Computed values

## ordered In$_{0.5}$Ga$_{0.5}$S [Pmn2$_1$]
PET-OMAD-S (machine-learned potential) results
ΔH$_f$: -0.56 eV atom⁻¹

## HfTiGe2O8 [I-4m2]
PBE results
cell volume per atom: 11.5 Å³ per atom

## AlB$_5$N$_6$ [P$\bar{6}$2m], +3% strain along the [1$\bar{1}$00] axis, no transverse cell relaxation
PBEsol+D3(BJ) results
calculated lowest direct band-gap energy E$_{dir}$: 3.656 eV

## ZrI$_4$ (zirconium tetraiodide) [C2/c], -1.5% isotropic strain within the (001) plane
PET-OMAD-S+D3(BJ) (machine-learned potential) results
total energy per atom referenced to zero strain: 1.973 meV/atom
half-trace of the in-plane stress tensor (compression negative): -0.651 GPa

## CoNi$_2$Ru [Cmmm]
MACE-MPA-0 (machine-learned potential) results
wavenumber of the lowest-lying optical phonon at the Brillouin zone centre (negative if imaginary): 100.5 cm-1

## LaGd3O6 [P3m1]
PBE results
remark: doubtful
harmonic average of the effective mass of holes over crystal directions: 1.383 m_0

## PbZnSe2 [P3m1], at 1 GPa
PBE0@PBE results
calculated lowest direct band-gap energy E$_{dir}$: 2.519 eV

## ordered SnSe$_{0.8}$Te$_{0.2}$ [C2/m]
PET-OMat-S (machine-learned potential) results
ΔH$_f$: -0.41 eV atom⁻¹

## Ge$_3$SSe$_2$ [Immm]
PBEsol results
remark: without LO-TO splitting
maximum zone-center phonon frequency (no LO-TO splitting): 190 cm-1

## HfWSe$_2$Te$_2$, nanosheet
PBEsol results
remark: doubtful
work function Φ: 4.87 eV

## hcp hafnium, ε$_{biax}$ = +1.5% in the (10$\bar{1}$0) plane, all other strains zero
LDA results
calculated band gap: 0.00 eV
lab value: unstrained Hf (P63/mmc): band gap 0 eV (a metal, no gap)

## ZrW$_2$MoN$_4$ [P3m1], ε_[11$\bar{2}$0] = +1%, uniaxial
r2SCAN results
density of states within about 0.2 eV of the Fermi energy: 0.356 states/eV per atom
total energy per atom referenced to zero strain: 1.468 meV/atom
applied uniaxial stress (σ > 0 for tension): 4.476 GPa

## InB$_5$As$_6$ [Cm]
MACE-MPA-0 (machine-learned potential) results
cell volume per atom: 15.8 Å³ per atom

## ScAl$_3$O$_6$ [R3], -1% isotropic strain within the (0001) plane
rSCAN results
calculated lowest direct band-gap energy E$_{dir}$: 5.989 eV

## ordered Sn$_{0.5}$Ge$_{0.5}$Bi$_2$Te$_4$, nanosheet, uniaxial Δa/a$_0$ = +2% at fixed transverse dimensions, with a the shortest lattice vector
HSE06 results
ionization energy: 5.26 eV

## YAlN$_2$ [R$\bar{3}$m]
PW91 results
calculated lowest direct band-gap energy E$_{dir}$: 2.155 eV